First-principles data

We ran GGA-PBEsol on ordered Sc0.5Ga0.5N [Cm] and found that its average volume per atom is 12 Å³/atom.
We ran GGA-PBE on a (10-10)-oriented surface of VMoAs2 [P-3m1] (film 5.7 angstroms in thickness) and found that its electron work function is 4.7 eV.
When a thin film exposing the (100) face of barium hydride chloride (BaHCl) (approximately 9 Å thick, with Ca on the outermost Ba sites) is calculated with PBE0@PBE, the E_vac − E_CBM is 1.2 eV.
We ran GGA-PBE on Al substituting for Si (site 3 of 4) in GeSi2N4 [Pm] (1 in 8) (remark: doubtful: the moment doesn't fit the electron count, so bands are partly filled on this k-mesh) and found that its total magnetization of the cell is 0.667 μB and its maximum spin magnetic moment on a single atom is 0.194 μB.
We ran r²SCAN on a cobalt-on-ruthenium substitution (CoRu) in orthorhombic ruthenium diboride (1 out of 16) and found that its average DOS within approximately ±0.4 eV of the Fermi level is 0.245 states/eV per atom.
We ran PET-MAD-S 1.6+D3(BJ) (machine-learned potential) on InGaSb2 [P3m1] and found that its lowest zone-center optical phonon frequency (negative if imaginary) is 39.80 cm⁻¹.
We ran PET-MAD-S 1.6 (machine-learned potential) on a (100)-oriented surface of Na4ZrCO6 [C2] (film 4.7 angstroms in thickness) and found that its surface energy per unit area is 0.6 J/m².
When PtSeTe [P3m1] is calculated with PW91, the average DOS within approximately ±0.2 eV of the Fermi level is 0.329 states/eV per atom.
When a (100)-oriented surface of GaAlWO6 [P-421m] (film 4.6 angstroms in thickness) is calculated with PBE0@PBE, the calculated smallest direct gap is 5.105 eV.
In the lab, Ga0.5Al1.5O3 (alloy, R-3c) shows a band gap of 7.88 eV (film, XPS energy-loss onset). When a (11-20)-oriented surface of ordered Ga0.5Al1.5O3 [R-3] (film 4.8 angstroms in thickness) is calculated with GGA-PBEsol, the calculated bandgap is 2.9 eV.
We ran PET-OMat-S (machine-learned potential) on a neutral vacant hafnium site (VHf) (next to 4 C and 2 N) in Hf2CN [P4/mmm] (32-atom cell, μi = μi(pure element)) and found that its defect formation enthalpy ΔHf is 5.4 eV.
We ran r2SCAN+D3(BJ)-ATM on a neutral vacant oxygen site (VO) in cubic silver oxide (oxygen-rich, 48 atoms/cell) and found that its defect formation enthalpy ΔHf is 0.7 eV.
We ran PBE+D3(BJ) on SnPb3O4 [I4mm] and found that its modulus of rigidity (Hill average) is 14.79 GPa, its Hill-averaged Young's modulus is 38.58 GPa and its mixing energy relative to PbO and SnO in the P4/nmm structure is -10.28 meV/atom.
We ran DFT-LDA on a neutral native chlorine interstitial (Cl(i)) in AgCd2CCl [Pm] (30 atoms/cell) (remark: doubtful: the moment doesn't fit the electron count, so bands are partly filled on this k-mesh) and found that its total magnetization of the cell is 0.695 μB and its maximum spin magnetic moment on a single atom is 0.102 μB.
When a (010)-oriented surface of AgAu2 [Immm] (film 10.2 angstroms in thickness) is calculated with DFT-LDA (remark: doubtful: it includes the strain energy of another functional's geometry), the surface energy per unit area is 1.4 J/m².
We ran SevenNet-0+D3(BJ) (machine-learned potential) on a two-dimensional (2D) nanosheet of BiSbSe3 [R3m] (number of layers: 3) and found that its cleavage energy is 0.4 J/m².
When a boron-on-carbon substitution (BC) (next to 2 Hf and 4 Ti) in Hf4Ti2C3N3 [C2/m] (B doping level: 16.7%) is calculated with GGA-PBEsol, the average DOS within approximately ±0.4 eV of the Fermi level is 0.249 states/eV per atom.
When GeSiO4 [P21] is calculated with r²SCAN, the closest atom–atom distance is 1.611 Å.
When a (110)-oriented surface of ordered Hf0.5Ti0.5O2 [I41/amd] (film 9.5 angstroms in thickness) is calculated with GGA-PBEsol, the E_vac − E_CBM is 4.3 eV.
We ran r²SCAN on N substituting for O in NaReO4 [I41/a] (12.5% N) and found that its total magnetization of the cell is 1 μB.
We ran GGA-PBEsol on the (11-20) surface of GeSi3 [P3m1] (5.8 Å film, hydrogen-capped) and found that its E_vac − E_CBM is 3.1 eV.
We ran r²SCAN on a thin film exposing the (100) face of ordered Sn0.5Ge0.5 (thickness: approx. 11 Å) (remark: doubtful) and found that its average DOS within approximately ±0.2 eV of the Fermi level is 0.372 states/eV per atom.
When a (11-20)-oriented surface of Sc2CO [P-6m2] (film 7.5 angstroms in thickness) is calculated with GGA-PBE, the IP is 2.8 eV.
We ran GGA-PBEsol on a (11-20)-oriented surface of InGaSbAs [R3m] (film 10.8 angstroms in thickness) and found that its mean distance to the closest neighbouring atom is 2.542 Å, its film thickness measured between the outermost atomic centers is 9.197 Å and its closest atom–atom distance is 2.429 Å.